First-principles data

With r2SCAN+D3(BJ), we obtain for ordered PtSe1.5Te0.5 (space group P21/m) a volume of 22.0 Å3/atom. With DFT-PBEsol, we obtain for In2GeSTe2 (space group Fmm2) a volume of 25.8 Å3/atom. Calculations on Rh6Mg4InGa (space group I4/mmm) with HSEsol yield a volume of 14.4 Å3/atom. Calculations on NaGe6 (space group Cmcm) with GFN1-xTB (tight binding) (remark: doubtful: it relaxed to a cell whose proportions differ from the given one's by over 8%) yield a volume of 22.8 Å3/atom. Calculations on AuAg6In2 (space group C2/m) with DFT-r2SCAN yield a volume of 18.2 Å3/atom. Calculations on Zr3Ti2TaN6 (space group C2/m) with DFT-PBEsol yield a volume of 10.7 Å3/atom. With DFT-r2SCAN, we obtain for Zr2V3Ru (space group P63/mmc) a volume of 16.5 Å3/atom. Calculations on La4CoBi2 (space group Cmmm) with vdW-DF-cx yield a volume of 29.7 Å3/atom. Calculations on tetragonal strontium zirconate with DFT-PBEsol yield a volume of 13.7 Å3/atom. When SrZrO3 (Pnma) is measured, the volume is 13.79 Å³/atom (diffraction). With SevenNet-0 (machine-learned potential), we obtain for CsRu2As2 (space group I4/mmm) a volume of 25.1 Å3/atom. Calculations on V3Se4 (space group C2/m) with DFT-r2SCAN (remark: not the ground state; doubtful: it relaxed to a cell whose proportions differ from the given one's by over 8%) yield a volume of 19.7 Å3/atom. Experiment gives V3Se4 (C2/m) a volume of 18.24 Å³/atom (diffraction). Calculations on CaMgN12 (space group F222) with PET-OMAD-S (machine-learned potential) yield a volume of 11.9 Å3/atom.